DFT results

Ag2Hg (space group Immm, No. 71); r2SCAN+rVV10; mean atomic volume 18.3 A^3/atom
Zn4MnO5 (space group I-4); r2SCAN+U; mean atomic volume 12.1 A^3/atom
PbPoS3 (space group R3c, No. 161); r2SCAN+rVV10; mean atomic volume 28.2 A^3/atom
L12 La3In (space group Pm-3m); r2SCAN+rVV10; mean atomic volume 32.0 A^3/atom; vs observed: volume = 32.88 Å³/atom (diffraction)